Computed values

## VWCN in R3m, No. 160, O dopant on a N site, 14.3% O-doped
r2SCAN+rVV10 results
electronic DOS in a window of about ±0.4 eV centered on the Fermi energy: 0.478 states/eV per atom

## MgSnAs2 in R3m, No. 160, In dopant on a Mg site, on 1 of 7 sublattice sites
PBEsol results
a-axis length: 4.311 Å
c-axis lattice parameter: 20.76 Å
doped-site bond distance d_avg, averaged over the 4 nearest neighbours: 2.627 Å
change in average atomic volume: 0.948 %

## Na4SnO3 in P1, No. 1, neutral Na monovacancy (site 4 of 4), 32-atom simulation cell
PBE+D3(BJ) results
remark: doubtful: the moment doesn't fit the electron count, so bands are partly filled on this k-mesh
theoretical widest band gap in the vicinity of the Fermi level: 1.954 eV
theoretical ε(lowest unoccupied) − ε(highest occupied): 0.000 eV

## TiPt2S2Se4 in P3m1, No. 156
GFN1-xTB (tight binding) results
electronic DOS in a window of about ±0.4 eV centered on the Fermi energy: 0.840 states/eV per atom

## Ba3CaZr4O12 in P-42m, No. 111
rSCAN results
theoretical E_g: 3.99 eV

## LaSO in Cmce, No. 64, (110)-oriented surface, 10.7 Å thin film
PBEsol+D3(BJ) results
valence band maximum below the vacuum level: 3.70 eV

## Co (cobalt), film with its surfaces parallel to the (0001) planes, approximately 12 Å thick, with Ru on the outermost Co sites
PBEsol results
mean nearest-neighbour distance: 2.444 Å
distance between the outermost atomic planes: 10.11 Å
shortest interatomic distance between a substituted site and the remainder of the film: 2.511 Å

## Cs2SnI6 (cesium hexaiodostannate(IV)) in Fm-3m, No. 225, (111)-oriented surface, 13.9 Å thin film
PBE results
CBM depth below vacuum: 5.23 eV

## YScN2 in C2/m, No. 12
PBEsol results
average volume per atom: 12.7 Å3/atom

## KFe2As2 in I4/mmm
PET-OMat-S (machine-learned potential) results
average volume per atom: 20.0 Å3/atom

## B2 IrAl in Pm-3m, No. 221, neutral Ir antisite on the Al site, 32-atom simulation cell, Al-rich chemical potentials
PBEsol results
energy of formation: 5.66 eV

## IrMoO5 in Amm2, No. 38, neutral Ir monovacancy, 28-atom simulation cell
r2SCAN results
electronic DOS in a window of about ±0.4 eV centered on the Fermi energy: 0.259 states/eV per atom

## LaYNb2O8 in C2, No. 5, Re dopant on a Nb site (site 2 of 2), on 1 of 4 sublattice sites
PBEsol results
total magnetization of the cell: 2 Bohr magnetons

## α-hafnium nitride chloride, atomically thin sheet, number of layers: 1
PBE+D3(BJ) results
valence band maximum below the vacuum level: 6.15 eV

## β-germanium(IV) nitride in P6_3/m, No. 176, neutral N monovacancy (site 2 of 2), 28-atom simulation cell
optB86b-vdW results
remark: doubtful
total magnetization of the cell: 0.388 Bohr magnetons
largest local magnetic moment (spin contribution): 0.069 Bohr magnetons

## ilmenite-type magnesium metastannate, (0001)-oriented surface, 18.6 Å thin film
r2SCAN results
theoretical direct band gap: 3.859 eV

## TaNbN2 in Pmma, Zr substituting for Nb, 1 in 8
PBE results
a-axis length: 5.589 Å
unit-cell edge length b: 2.988 Å
c-axis lattice parameter: 5.177 Å
doped-site bond distance d_avg, averaged over the 6 nearest neighbours: 2.260 Å
change in average atomic volume: 0.677 %

## Sc6AlInN8 in P2, No. 3
PET-OMAD-S (machine-learned potential) results
bulk modulus: 204 GPa

## MoSeS, sheet
LDA results
CBM depth below vacuum: 4.07 eV

## NaNO2 in Imm2, (010) surface, 8.1 Å film
PBE results
theoretical E_g: 1.78 eV
expt.: bulk NaNO2 (Imm2): optical gap = 3.14 eV (293.15 K, optical absorption edge)

## Ga2Al3Sb5 in C2, (100) surface, 4.9 Å film
PW91 results
remark: doubtful: it includes the strain energy of another functional's geometry
E_surf: 0.78 J m-2

## GaVGe2 in P3m1, No. 156, (11-20)-oriented surface, 4.1 Å thin film
PBEsol results
E_surf: 0.67 J m-2

## Pt4SSe3Te4 in P3m1, No. 156, neutral Se antisite on the Pt site (site 1 of 4), vs. pure elements, 36 atoms/cell
PBE+D3(BJ) results
energy of formation: 1.47 eV

## pyrite-type zinc diselenide
PBE results
average volume per atom: 21.4 Å3/atom

## IrRhAl2 in P4/mmm, No. 123, neutral Al monovacancy, vs. pure elements, 32 atoms/cell
r2SCAN results
energy of formation: 2.25 eV

## CoPd2Ni in Pmm2, No. 25
EAM (force field) results
remark: without LO-TO splitting
top zone-centre optical mode: 256 cm^-1

## MnP-type palladium monogermanide
LDA results
electronic DOS in a window of about ±0.2 eV centered on the Fermi energy: 0.255 states/eV per atom

## TiTaSi4 in F222, No. 22
WC results
electronic DOS in a window of about ±0.4 eV centered on the Fermi energy: 0.280 states/eV per atom

## WRuP2 in Pmn2_1, No. 31, (010)-oriented surface, 17.4 Å thin film
PBEsol results
theoretical E_g: 0.00 eV

## Nb6AlSiC4 in P-6m2, Zn substituting for Al, 1 in 4
r2SCAN results
remark: doubtful: it includes the strain energy of another functional's geometry
energy of substitution: 0.48 eV

## PbSnI6 in R3, No. 146, atomically thin sheet, thickness of 2 layers
optB88-vdW results
valence band maximum below the vacuum level: 6.29 eV

## Mg2CdZn2O5 in R3m, No. 160, neutral Cd antisite on the Mg site (site 2 of 2), 30-atom simulation cell
PBE results
average outward displacement of the defect's nearest neighbors: 0.198 Å
maximum host-atom displacement Δr_max: 0.199 Å